Calculated properties

The N_O defect in B1 ZnO (1 in every 16 substituted) was studied in PBE (remark: doubtful: the moment doesn't fit the electron count, so bands are partly filled on this k-mesh), where its net spin magnetic moment per cell equals 0.812 Bohr magnetons and its maximum site-projected spin moment equals 0.236 Bohr magnetons.
The (010) surface of demicheleite-(I) (BiSI) (6.2 Å thick film) was studied in r2SCAN, where its surface energy γ equals 0.4 J m-2.
The (10-10) surface of 4H-Ge (H-terminated 3.5 Å slab) was studied in r2SCAN+D3(BJ), where its calculated E_g^dir equals 1.938 eV.
A slab cut parallel to the (10-10) plane of N1 Zr1 (around 8 angstroms thick, outermost zirconium swapped out for tantalum) was studied in PBE, where its electronic DOS in a window of about ±0.2 eV centered on the Fermi energy equals 0.324 states/eV per atom.
An atomically thin sheet of Bi2 Ge1 S2 Te2 [R3m] (2 monolayers) was studied in LDA, where its calculated energy band gap equals 0.0 eV.
Within PBEsol, the (010) surface of CdZn2O3 [Imm2] (15.0 Å film) is found to have a calculated E_g^dir of 0.567 eV.
V4Co2Ni2Si3Ge [Fmm2] was studied in r2SCAN (remark: doubtful: it includes the strain energy of another functional's geometry), where its energy of mixing ΔE_mix (reference states: V2CoNiSi2 and V2CoNiGe2, both in space group P-4m2) equals -1.291 meV atom⁻¹.
Within HSE06@PBE, the (001) surface of α-cristobalite SiO2 (5.2 Å thick film) is found to have an IP of 9.1 eV. When SiO2 (amorphous) is measured, the ionisation energy is 9.4 eV.
A slab cut parallel to the (101) plane of Ni2 S2 Tl1 (around 7 angstroms thick, outermost sulfur swapped out for tellurium) was studied in LDA, where its electronic DOS in a window of about ±0.2 eV centered on the Fermi energy equals 1.010 states/eV per atom.
Within PBE, the (110) surface of O4 Ta1 W1 [I4_1md] (9.8 Å thick film) (remark: doubtful: it includes the strain energy of another functional's geometry) is found to have a surface energy γ of 1.2 J m-2.
Within PET-OMat-S (machine-learned potential), an atomically thin sheet of S2 Se2 Ta1 Ti1 [C2/m] (thickness 1 layer) (remark: doubtful: it includes the strain energy of another functional's geometry) is found to have a formation enthalpy of -1.1 eV per atom.
The (100) surface of Be1 Ca1 Ge2 Zn1 [P4/nmm] (4.0 Å thick film) was studied in LDA, where its surface energy γ equals 1.1 J m-2.
Within LDA, an atomically thin sheet of ordered MoS1.5Se0.5 [Cm] (thickness 1 layer) is found to have a calculated energy band gap of 1.7 eV. Experiment gives MoS1.5Se0.5 (alloy, P63/mmc) an optical gap of 1.79 eV (1 layer, photoluminescence).
Within PBE+D3, the Si_N defect in c-BN (1 in every 27 substituted) (remark: doubtful: it includes the strain energy of another functional's geometry) is found to have a substitution energy E_sub of 11.4 eV.
The (11-20) surface of C1 Ge1 [R-3m] (16.3 Å thick film) was studied in PBE, where its mean nearest-neighbor separation equals 1.757 angstrom, its vertical distance between the film's topmost and bottommost nuclei equals 15.06 angstrom and its shortest interatomic contact equals 1.328 angstrom.
Al1 Mo2 Nb1 [Ama2] was studied in PBE (remark: doubtful: it includes the strain energy of another functional's geometry), where its formation enthalpy equals -0.2 eV per atom.
Within PET-OMAD-S (machine-learned potential), orthorhombic SnS [Pnma] is found to have a volume per atom of 23 Å3/atom. In experiments on it, the volume is 24.19 Å³/atom (diffraction).
Within revPBE, an atomically thin sheet of Ga1 In2 Se4 is found to have an electronic DOS in a window of about ±0.4 eV centered on the Fermi energy of 0.362 states/eV per atom.
SnGe [Pmm2] was studied in PET-MAD-S 1.6 (machine-learned potential), where its volume per atom equals 29 Å3/atom.
Within PBE, the (001) surface of HfTiSi4 [P2/c] (6.3 Å film) is found to have a workfunction of 4.2 eV.
The neutral C_i defect in Al2 C4 Ta3 Ti3 [P3m1] (48-site supercell, all Δμ = 0 relative to the elemental phases) was studied in MACE-MPA-0 (machine-learned potential), where its E_f equals 0.8 eV.
Within CHGNet 0.3.0+D3(BJ) (machine-learned potential), Sr2PbO4-type Cd2SnO4 is found to have a volume per atom of 13 Å3/atom. In experiments on it, the volume is 12.51 Å³/atom (diffraction).
ordered BaZr0.5Ti0.5O3 [P4mm] was studied in PBEsol, where its calculated widest DOS gap near the Fermi level E_F equals 2.334 eV and its calculated electronic gap between occupied and empty levels equals 2.334 eV. In the lab, BaZr0.5Ti0.5O3 (alloy, Pm-3m) shows a band gap of 3.3 eV (diffuse reflectance).
The Ga_Si defect in ordered Sn0.5Si0.5 [Pmma] (dopant: Ga, 25%) was studied in PBE, where its a equals 4.038 angstrom, its lattice constant b equals 4.375 angstrom, its unit-cell parameter c equals 6.364 angstrom, its mean dopant–neighbour distance over the 4 closest atoms equals 2.556 angstrom and its relative variation of the volume per atom equals 1.454 %.
The neutral As_i defect in Al3 As1 B3 P5 [Pmm2] (24-site supercell, all Δμ = 0 relative to the elemental phases) was studied in PET-OMat-S (machine-learned potential), where its E_f equals 3.3 eV.
Within PBE+D3(BJ), the Cl_Se defect in ordered HfSe0.5Te1.5 [P3m1] (1 in every 4 substituted) is found to have an a of 3.775 angstrom, a unit-cell parameter c of 13.49 angstrom, a mean dopant–neighbour distance over the 3 closest atoms of 2.720 angstrom and a relative variation of the volume per atom of -0.381 %.
The N_C defect (site 4 of 4) in C4 Si3 V1 [P3m1] (1 in every 16 substituted) was studied in BLYP, where its electronic DOS in a window of about ±0.4 eV centered on the Fermi energy equals 0.281 states/eV per atom, its net spin magnetic moment per cell equals 0.004 Bohr magnetons and its maximum site-projected spin moment equals 0.001 Bohr magnetons.
The (10-10) surface of Be2GaTi3 [P-3m1] (3.7 Å film) was studied in r2SCAN, where its electronic DOS in a window of about ±0.2 eV centered on the Fermi energy equals 1.066 states/eV per atom.
The (010) surface of CoNiAlAs [Pmc21] (11.4 Å film) was studied in LDA, where its surface energy γ equals 2.4 J m-2.
Within r2SCAN, the neutral Li_Sb defect in Li1 Sb1 Te2 [R-3m] ((0001) biaxial strain ε = -1% (indexed on the ordered crystal's axes), 28 atoms per cell, elemental reference states) (remark: doubtful: it includes the strain energy of another functional's geometry) is found to have an E_f of -1.0 eV.
Within PW91, the (110) surface of Co1 Fe1 Ni2 [Pmmm] (6.0 Å thick film) is found to have a workfunction of 4.9 eV.
CaGe2 [P-3m1] was studied in LAK (remark: doubtful: it includes the strain energy of another functional's geometry), where its formation enthalpy equals -0.4 eV per atom.